Calculated properties

Formula & Symmetry & Method & Frequency-pressure slope of the highest phonon mode [cm-1/GPa] & Mode Grüneisen parameter of the highest-frequency phonon & Smallest Gruneisen parameter of phonon modes at 50 cm-1 and above & K$_{0}$ [GPa] & experiment \\
\hline
orthorhombic BaY$_{2}$Se$_{4}$ & Pnma, No. 62 & r²SCAN+rVV10 & 3.7 & 0.90 & -0.1 & 56 & - \\
η-AuSn4 & Ccce & r2SCAN & 5.8 & 2.60 & 1.6 & 61 & - \\
monoclinic Ga$_{7}$BN$_{8}$ & Cm, No. 8 & r2SCAN & 3.9 & 1.06 & -0.3 & 209 & - \\
hexagonal Nb$_{7}$Ru$_{6}$B$_{8}$ & P6/m, No. 175 & r2SCAN & 4.1 & 1.78 & 1.31 & 290 & - \\
cubic ordered In$_{0.25}$Al$_{0.75}$As & P-43m, No. 215 & r2SCAN & 5.5 & 1.06 & -1.4 & 71 & - \\
orthorhombic SrV$_{3}$O$_{7}$ & Pmmn, No. 59 & r²SCAN+U & -0.8 & -0.03 & -1.1 & 35 & - \\
monoclinic MnO(SeO$_{4}$) & C2/c, No. 15 & r²SCAN+U & 5.7 & 0.49 & 0.1 & 78 & - \\
tetragonal BiOCl & - & r²SCAN+rVV10 & 1.3 & 0.14 & 0.14 & 51 & BiOCl (P4/nmm): bulk modulus 54 GPa (nanostructure, high-pressure X-ray diffraction) \\
orthorhombic LaGe & Cmcm, No. 63 & r2SCAN & 4.8 & 1.71 & 0.9 & 64 & - \\
orthorhombic BaTi$_{4}$O$_{9}$ & Pmmn, No. 59 & r2SCAN & 6.0 & 1.04 & -0.6 & 152 & - \\
cubic ordered In$_{0.125}$Ga$_{0.875}$Sb & F-43m, No. 216 & r²SCAN+rVV10 & 5.1 & 1.25 & -1.8 & 54 & - \\
VO$_{2}$(B) & - & r²SCAN+U & 0.7 & 0.13 & -0.62 & 174 & VO2 (C2/m): bulk modulus 129.1 GPa (nanostructure, X-ray diffraction in a diamond anvil cell) \\
monoclinic CuMg$_{2}$V$_{2}$O$_{8}$ & P2$_{1}$/c, No. 14 & r2SCAN & 1.8 & 0.20 & -0.2 & 108 & - \\
orthorhombic Al$_{4}$As$_{2}$O$_{9}$ & Pbam, No. 55 & r2SCAN & 4.3 & 0.52 & -0.14 & 121 & - \\
orthorhombic YOF & Pnma, No. 62 & r2SCAN & 3.9 & 0.86 & -4.0 & 129 & - \\
orthorhombic ordered Mg$_{0.5}$Zn$_{0.5}$O & Pmc2$_{1}$, No. 26 & r2SCAN & 5.0 & 1.21 & -1.1 & 136 & - \\